We ran PBEsol on BaNiBr₆ in #166 and found that its atomic volume is 27.4 Å³/atom.

In the lab, unstrained Zr3O (R-3c) shows a volume of 17.83 Å³/atom (diffraction). We ran r²SCAN on Zr3O in P6322 (+3% biaxial strain in the (11-20) plane) and found that its atomic volume is 18.4 Å³/atom.

We ran MACE-MPA-0 (machine-learned potential) on LaPd₃Ni₂ in #191 and found that its atomic volume is 17.3 Å³/atom.

When Yb₆O₆SeS₂ in #162 is calculated with MACE-MPA-0 (machine-learned potential) (remark: doubtful: it relaxed to a cell whose proportions differ from the given one's by over 8%), the atomic volume is 18.4 Å³/atom.

We ran PBEsol on Si₅Ge₄Sn in #44 (uniaxial [001] strain of -2.4%) and found that its atomic volume is 22.1 Å³/atom.

We ran B1WC on RbLiMoO₄ in #173 and found that its atomic volume is 17.9 Å³/atom.

We ran HSE06 on IrPd5Si3 in I-4m2 and found that its atomic volume is 15.0 Å³/atom.

We ran r²SCAN on Hf3Ni3Ge2Si in P-62m (+3.6% biaxial strain in the (10-10) plane) and found that its atomic volume is 15.4 Å³/atom.

In the lab, unstrained MnO2 (P42/mnm) shows a volume of 9.24 Å³/atom (diffraction). When β-MnO2 in P42/mnm (+1.5% biaxial strain in the (001) plane) is calculated with r²SCAN, the atomic volume is 9.4 Å³/atom.

We ran rev-vdW-DF2 on Cd₂Hg₂STe₃ in #156 (biaxially strained by +1% in the (0001) plane) and found that its atomic volume is 34.3 Å³/atom.

We ran PBEsol on Sr2CaCl6 in C2/m and found that its atomic volume is 27.2 Å³/atom.

We ran r²SCAN on Be₂Zn₅S₇ in #160 and found that its atomic volume is 18.1 Å³/atom.

We ran SevenNet-0 (machine-learned potential) on Sc₅BiSe₄ in #71 (biaxially strained by +0.5% in the (001) plane) and found that its atomic volume is 22.2 Å³/atom.

When Na6AsPS8 in Pm (+1% uniaxial strain along [001]) is calculated with PBEsol, the atomic volume is 26.2 Å³/atom.

We ran PET-MAD-S 1.6 (machine-learned potential) on α-Ti₃AlC₂ (biaxially strained by -3% in the (112̄0) plane) and found that its atomic volume is 12.2 Å³/atom.

We ran PBEsol on Co₂Pd₂Ni₃ in #8 and found that its atomic volume is 11.7 Å³/atom.